Calculated properties

compound & space group & theory & bulk modulus [GPa] & measured \\
\hline
elemental tantalum (Ta) & P2/m, No. 10 & GGA-PBEsol & 206 & Ta (Im-3m): bulk modulus 196 GPa (298 K) \\
W$_2$Ir$_2$C & P6$_3$/mmc, No. 194 & r²SCAN & 345 & - \\
P$_2$Te$_3$O$_{14}$ & R-3m, No. 166 & r2SCAN+D4 & 48 & - \\
Ca$_4$AlSi$_3$ & P-1, No. 2 & r²SCAN & 52 & - \\
ZnTi2O4F2 & C2 & r²SCAN & 124 & - \\
Ca$_2$LaHf$_6$N$_9$ & P-31m, No. 162 & r²SCAN & 212 & - \\
KWO$_3$F & P2$_1$/m, No. 11 & r²SCAN & 40 & - \\
orthorhombic calcium manganese oxide & - & r²SCAN & 199 & bulk modulus 195 GPa (orthorhombic perovskite, 300 K, synchrotron powder XRD in diamond anvil cell) \\
ordered Ba$_{0.5}$Sr$_{0.5}$I$_2$ & P2$_1$2$_1$2$_1$, No. 19 & r2SCAN+rVV10 & 18 & - \\
Ge$_2$Sb$_2$O$_9$ & C2/c, No. 15 & r²SCAN & 183 & - \\
Y$_2$SeS$_2$ & Immm, No. 71 & r2SCAN+rVV10 & 56 & - \\
Lu$_2$ZrO$_5$ & Cmcm, No. 63 & r²SCAN & 159 & - \\
Rb$_2$CuCl$_3$ & Pnma, No. 62 & r²SCAN & 21 & - \\
BaLa$_9$Al$_2$N$_8$ & P4mm, No. 99 & r²SCAN & 68 & - \\
Al$_{7}$Ag$_{15}$GdLiB$_{8}$O$_{32}$ & No. 1 & r²SCAN & 147 & - \\
Zr$_6$GeN$_2$Te & Pmmn, No. 59 & r²SCAN & 154 & - \\
BaZn$_2$As$_2$ & P-3m1, No. 164 & r2SCAN+rVV10 & 60 & - \\
TaMoS$_3$ & P2$_1$/m, No. 11 & r²SCAN & 102 & - \\
ScCuSb & P3m1, No. 156 & r²SCAN & 87 & - \\
Sc$_{27}$GeN$_{24}$ & P4/mmm, No. 123 & r²SCAN & 184 & - \\
Na2Ba4C12H7 & P3m1 & r2SCAN+rVV10 & 78 & - \\
Y$_2$ZrC$_2$ & P-3m1, No. 164 & r2SCAN+rVV10 & 93 & - \\
LuHf$_2$Pt$_3$Sn$_2$Bi & Cmc2$_1$, No. 36 & r²SCAN & 107 & - \\
Ba$_4$Sb$_2$O & P4/nmm, No. 129 & r²SCAN & 36 & - \\